Calculated properties

[DFT (r2SCAN)] KBa2BiO5 in Immm, no. 71, -1% biaxial strain in the (010) plane: volume = 19 Å³ per atom
[PET-OMat-S (machine-learned potential)] Fe5Sn2Si in Cmmm, no. 65 (remark: not the ground state): elastic Debye temperature = 309.0 K
[DFT (LDA)] PdTe in Fm-3m, no. 225: volume = 20 Å³ per atom; vs experiment: PdTe (P63/mmc): volume 21.17 Å³/atom (diffraction)
[DFT (r2SCAN)] Sc2MnNi3 in Cmmm, +0.8% uniaxial strain along [001]: magnetic moment = 0.7 μB per atom